At the PBE+D3(BJ) level, hexagonal TaWAs₂Cl₂ (No. 187) (at 2 GPa) shows a volume of 17.8 Å³/atom.
At the PBE level, hexagonal ScCo₄Si (No. 187) shows a volume of 13.0 Å³/atom.
At the PBE level, CuPt-ordered InGaSb₂ shows a volume of 33.1 Å³/atom.
At the PET-OMat-S (machine-learned potential) level, Ba2TiSnO6 (Fm-3m) (+1.2% biaxial strain in the (001) plane) shows a volume of 14.1 Å³/atom.
At the PET-OMAD-S (machine-learned potential) level, rhombohedral Cs₃LuCl₃Br₃ (No. 160) (at 0.5 GPa) shows a volume of 40.0 Å³/atom.
At the MACE-MPA-0 (machine-learned potential) level, rhombohedral SnSi₃ (No. 160) shows a volume of 24.0 Å³/atom.
At the PBE+D3(BJ) level, orthorhombic zirconium nitride bromide (ZrNBr) (No. 59) shows a volume of 21.4 Å³/atom. As measured, it has a volume of 21.37 Å³/atom (diffraction).
At the SevenNet-0 (machine-learned potential) level, trigonal Li₂PbMgP₂O₈ (No. 147) shows a volume of 11.2 Å³/atom.
At the optB88-vdW level, CdMnSSe (Cm) (-1% biaxial strain in the (001) plane) shows a volume of 25.5 Å³/atom.
According to PET-OMat-S (machine-learned potential), hexagonal HfZrN₂ (No. 187) (+2.25% biaxial strain in the (10-10) plane) has a volume of 12.3 Å³/atom.
At the PBEsol level, orthorhombic Fe₄GaAlB₄ (No. 65) shows a volume of 8.9 Å³/atom.
At the PBE level, AgNO3 (R-3c) shows a volume of 13.9 Å³/atom. Experimentally, AgNO3 (Pbca) has a volume of 12.97 Å³/atom (diffraction).